Simulation summary

When unstrained SnS (Pnma) is measured, the volume is 24.54 Å³/atom (diffraction). Within MS0, SnS (No. 62) (uniaxially strained by +1.2% along [001]) is found to have a volume per atom of 25.2 A^3/atom.

Within OFR2, InB3Sb2As2 (No. 38) is found to have a volume per atom of 19.4 A^3/atom.

Within r2SCAN, Li2CdSnBr6 (No. 146) ((10-10)-plane biaxial strain: -1.5%) is found to have a volume per atom of 27.3 A^3/atom.

Within vdW-DF-cx, CoPtSi2 (No. 26) is found to have a volume per atom of 13.3 A^3/atom.

Within r2SCAN, TaNb3Co4Si4 (No. 215) is found to have a volume per atom of 14.6 A^3/atom.

InGaAlAs3 (No. 9) was studied in LDA, where its volume per atom equals 23.9 A^3/atom.

Within SevenNet-l3i5 (machine-learned potential), ScAgCuMg (No. 216) is found to have a volume per atom of 17.8 A^3/atom.

Rh2CuAl (No. 225) was studied in PET-OMat-S (machine-learned potential), where its volume per atom equals 13.3 A^3/atom.